## TiZrO4 in Cmmm, +1.5% shear deformation between [100] and [010]
rigid-ion Morse (force field) results
remark: without LO-TO splitting
ω_max(Γ): 910 1/cm
expt.: unstrained TiZrO4 (alloy, Pbcn): highest zone-centre phonon 799 cm⁻¹ (Raman spectroscopy)

## Sc3In2N5 in R-3m
DFT (PBEsol) results
computed band gap: 0.60 eV

## Se in Pbam
LAK results
remark: doubtful
mean carrier speed at the Fermi energy: 11.58 10⁵ m/s

## ZnCdO2 in P-4m2, +1.5% shear deformation between [110] and [001]
PET-OMAD-S (machine-learned potential) results
remark: without LO-TO splitting
ω_max(Γ): 493 1/cm

## PbAl2SnO6 in Imm2
DFT (PBE) results
average electron effective mass: 0.47 m_0

## ScInSi2O7 in C2
DFT (PBE) results
remark: without LO-TO splitting
ω_max(Γ): 1081 1/cm

## PbSnO2 in P4mm
r²SCAN+D3(BJ) results
formation enthalpy: -1.44 eV atom⁻¹

## rhombohedral Sb in R-3m, ε_[11-20] = +0.5%, uniaxial
MS2 results
average volume per atom: 29.4 Å³/atom
expt.: unstrained Sb (R-3m): volume 29.96 Å³/atom (4 K, diffraction)

## AlGaNi6 in P4/mmm, under an applied pressure of 1.5 GPa
DFT (PBEsol) results
average volume per atom: 10.9 Å³/atom

## CsPbClBr2 in P4/mmm, at 1.5 GPa
DFT (PBE) results
a: 5.888 Å
cell length c: 5.584 Å
density ρ: 4.593 g/cm^3
mean distance to the closest neighbouring atom: 3.106 Å
d_min(Pb–first shell): 2.792 Å
longest Pb bond length in the first coordination shell: 2.944 Å

## GeSi7 in R3m
MACE-MPA-0 (machine-learned potential) results
average volume per atom: 20.8 Å³/atom

## 3R-MoS2 in R3m
DFT (LDA) results
average volume per atom: 16.8 Å³/atom
expt.: volume 17.61 Å³/atom (diffraction)

## WO3 in P4/nmm
DFT (PBE) results
average volume per atom: 14.3 Å³/atom
expt.: volume 13.83 Å³/atom (diffraction)

## HfMg2SiO6 in R3
DFT (r2SCAN) results
average electron effective mass: 0.63 m_0

## rock-salt SrS, ε_[001] = +2%, uniaxial
PET-MAD-S 1.6 (machine-learned potential) results
average volume per atom: 28.0 Å³/atom
expt.: unstrained SrS (Fm-3m): volume 27.26 Å³/atom (diffraction)

## rock-salt ErS
DFT (PBEsol) results
remark: not the ground state
DOS within ~0.2 eV of E_F: 7.492 states/eV per atom
mean carrier speed at the Fermi energy: 0.311 10⁵ m/s
degree of spin polarisation around E_F: -97.56 %
maximum local spin moment: 2.302 Bohr magnetons

## B2 AlNi, under an applied pressure of 3 GPa
DFT (LDA) results
remark: without LO-TO splitting
ω_max(Γ): 319 1/cm

## Hg4SSe3 in Cm
DFT (LDA) results
avg. NN distance at the Hg site (4 neighbors): 2.604 Å

## Hg4SeS3 in P-43m
PBEsol+D3(BJ) results
remark: doubtful
G_VRH: 12.16 GPa
Hill-averaged Young's modulus: 34.27 GPa
stiffness matrix element C11: 70.88 GPa
stiffness matrix element C12: 59.05 GPa
stiffness matrix element C44: 19.61 GPa
Poisson's ratio (Voigt–Reuss–Hill average): 0.409

## AlInSb2 in Pmn21
RPBE+D3 results
average electron effective mass: 0.04 m_0

## FeB in Pnma, under biaxial strain of -0.5% in the (001) plane
DFT (PBEsol) results
DOS within ~0.2 eV of E_F: 0.792 states/eV per atom
degree of spin polarisation around E_F: -77.70 %
maximum local spin moment: 1.155 Bohr magnetons
energy difference ΔE with respect to the unstrained lattice: 0.685 meV/atom
avg. in-plane stress (+ = tension): -2.715 GPa
expt.: unstrained FeB (Pnma): ordered moment 1.1 μB (for Fe, 4 K, magnetisation)

## BaCuF4 in Cmc21, +1% uniaxial strain along [100]
DFT (PBEsol) results
average volume per atom: 14.1 Å³/atom
expt.: unstrained BaCuF4 (Cmc21): volume 14.46 Å³/atom (diffraction)

## NaKGeAs2 in Ima2
DFT (PBE) results
formation enthalpy: -0.33 eV atom⁻¹

## VO2 in I4/mmm
DFT (LDA) results
remark: doubtful: it includes the strain energy of another functional's geometry
formation enthalpy: -2.55 eV atom⁻¹
expt.: VO2 (monoclinic, P21/c): formation enthalpy -713.8 kJ/mol (298 K)